First-principles data

Calculations on trigonal AlGa2SbAs2 (P3m1) with PET-MAD-S 1.6 (machine-learned potential) yield a C44 of 32.24 GPa, a Hill-averaged Poisson ratio of 0.249, a hardness (Vickers, empirical estimate) of 5.437 GPa, a vL (polycrystal) of 4.701 km/s, a S-wave velocity of the polycrystalline material of 2.716 km/s and a θD^el of 307.7 K.
With PET-OMat-S (machine-learned potential), we obtain for rhombohedral Ge2Si3C3Sn2 (R3m) a C44 of 52.91 GPa.
Calculations on tetragonal ScH2F (P4/mmm) (cell parameters taken from InH2F) with PET-MAD-S 1.6 (machine-learned potential) yield a C44 of 17.23 GPa, a Hill-averaged Poisson ratio of 0.335, a vL (polycrystal) of 6.736 km/s, a S-wave velocity of the polycrystalline material of 3.359 km/s and a θD^el of 454.7 K.
When Ba (Im-3m) is measured, the C44 is 9.5 GPa (300 K, inelastic neutron scattering), the Poisson's ratio is 0.28 (bcc), the longitudinal speed of sound is 2080 m/s (295 K), the transverse speed of sound is 1160 m/s (W type (bcc)) and the Debye temperature is 110 K (bcc). With DFT-PBE, we obtain for Ba (Im-3m) a C44 of 10.39 GPa, a Hill-averaged Poisson ratio of 0.234, a vL (polycrystal) of 2.143 km/s, a S-wave velocity of the polycrystalline material of 1.263 km/s and a θD^el of 104.4 K.